When Ga2Cr2Se5 (P-3m1, no. 164) is calculated with rVV10 (remark: without LO-TO splitting), the highest optical phonon frequency at Γ is 243 cm⁻¹.
We ran DFT-r2SCAN on Sn2Au2Y (P4/nmm, no. 129) (remark: without LO-TO splitting) and found that its highest optical phonon frequency at Γ is 206 cm⁻¹.
When Ir2TiB4 (Immm, no. 71) is calculated with PET-OMat-S (machine-learned potential) (remark: without LO-TO splitting), the highest optical phonon frequency at Γ is 790 cm⁻¹.
When YMn2Co2 (I4/mmm) is calculated with MACE-MPA-0 (machine-learned potential) (remark: not the ground state; without LO-TO splitting), the highest optical phonon frequency at Γ is 210 cm⁻¹.
We ran MACE-MPA-0 (machine-learned potential) on In11Nb5 (P4mm, no. 99) (remark: without LO-TO splitting) and found that its highest optical phonon frequency at Γ is 173 cm⁻¹.
When Ga4Ag2YCa (Amm2, no. 38) is calculated with PET-MAD-S 1.6 (machine-learned potential) (remark: without LO-TO splitting), the highest optical phonon frequency at Γ is 222 cm⁻¹.
When rocksalt scandium(III) nitride (+1% (001) biaxial strain) is calculated with DFT-r2SCAN (remark: without LO-TO splitting), the highest optical phonon frequency at Γ is 326 cm⁻¹. Experiment gives ScN (Fm-3m) a highest zone-centre phonon of 340.7 cm⁻¹ (film, spectroscopic ellipsometry).
We ran DFT-PBEsol on CuFe3 (Pm-3m, no. 221) (remark: without LO-TO splitting) and found that its highest optical phonon frequency at Γ is 315 cm⁻¹.
We ran DFT-PBEsol on MoVNb2 (P4/mmm, no. 123) (remark: without LO-TO splitting) and found that its highest optical phonon frequency at Γ is 267 cm⁻¹.
We ran DFT-PBEsol on Al5GaInAs7 (R3m, no. 160) (remark: without LO-TO splitting) and found that its highest optical phonon frequency at Γ is 380 cm⁻¹.
We ran DFT-HSE06 on BaCa2Zn2MgCd (R3m) (remark: without LO-TO splitting) and found that its highest optical phonon frequency at Γ is 221 cm⁻¹.
When Co5Ti (Cm, no. 8) is calculated with EAM (force field) (remark: without LO-TO splitting), the highest optical phonon frequency at Γ is 346 cm⁻¹.